Computed values

Crystal; Symmetry; System; Method; Remark; Maximum atom-resolved spin moment [Bohr magnetons]; observed
Li2ReCl6; R-3; sheet, 1 layer; DFT-LDA; -; 2.205; -
CuC2N2S2; #2; isolated sheet, 1 monolayer; hybrid DFT (HSE06); not the ground state; 0.623; -
HfFeGe; #189; (10-10)-oriented surface, thickness t = 5.6 Å; DFT-LDA; doubtful; 1.801; -
MgCoGeO4; #74; -; PBE+U; -; 2.722; -
MgCoO2; #31; (100)-oriented surface, thickness t = 9.8 Å; DFT (PBE); not the ground state; 2.362; -
WVSe4; -; isolated sheet; DFT (PBEsol); -; 0.435; -
LiAg; -; (110)-oriented slab, ~11 Å thick, outermost Li replaced by Gd; DFT (PBEsol); -; 7.180; -
Li2VO3; #9; -; DFT (PBE); -; 0.814; -
CoC2N2S2; #12; -; r2SCAN+rVV10; -; 0.906; ordered moment 3.02 μB (for Co, at 1.5 K, by neutron diffraction, on a powder)
calcite-type manganese carbonate; -; -; DFT (PBE); -; 4.393; ordered moment 5 μB (calcite, for Mn)
ordered In0.5Ga0.5AlO3; #146; W-for-In substitution (W_In), site fraction 1/4; DFT (PBE); doubtful; 2.168; -
calcite-type GaBO3; R-3c; Sn substituting for Ga, 1 in 8; DFT (r2SCAN); doubtful; 0.208; -
Zr3GeO8; #121; neutral Zr vacancy (V_Zr) (8-fold site), periodic cell with 24 atoms; DFT (PBE); -; 0.349; -
LiNbO3-type manganese metastannate; -; -; PBE+U; not the ground state; 4.527; -
Cr4MnVO8; F-43m; -; TPSS; not the ground state; 2.952; -
CrSBr; Pmmn; sheet, 2 layers; PW91+U; -; 2.989; -
CrGaO3; #161; -; DFT-LDA; -; 3.025; -
BaSrCuO3; Pmmn; -; vdW-DF2; doubtful; 0.001; -
Si2GeN4; P21/m; neutral Si vacancy (site 2 of 2), 28-atom cell; DFT (r2SCAN); doubtful; 0.661; -
lanthanum aluminate; #74; Ce-for-La substitution (Ce_La), doped with 12.5% cerium; DFT (PBE); doubtful: the run may have ended in a false, metastable or unconverged electronic or spin state; 1.008; -
delafossite AgCrO2; R-3m; -; optB88-vdW; not the ground state; 2.801; -
Ba2TiMnO6; #123; -; DFT (PBEsol); not the ground state; 2.646; -
NiP2O6; P-31m; -; LDA+U; not the ground state; 1.746; -
Fe2AsI; #99; -; HSEsol; -; 3.044; -
NbV2MoO6; R3; -; PBE+D2; doubtful; 1.306; -
KCoO2; #82; -; PBE+U; -; 2.811; -
VCr2Se2Te4; #12; isolated sheet, 1 monolayer; DFT-LDA; -; 0.000; -
NiTiO2Br2; Pmm2; sheet, 1 layer; LDA+U; -; 1.610; -
CdCl2-type nickel chloride; -; isolated sheet, 3-layer stack; r2SCAN0; -; 1.724; -
KMgNiO6I; #149; (11-20)-oriented surface, thickness t = 5.2 Å; DFT (PBEsol); -; 0.943; -
TiBr3; -; sheet; WC; -; 0.745; -
LaSc2RuO6; #146; -; DFT (r2SCAN); -; 0.632; -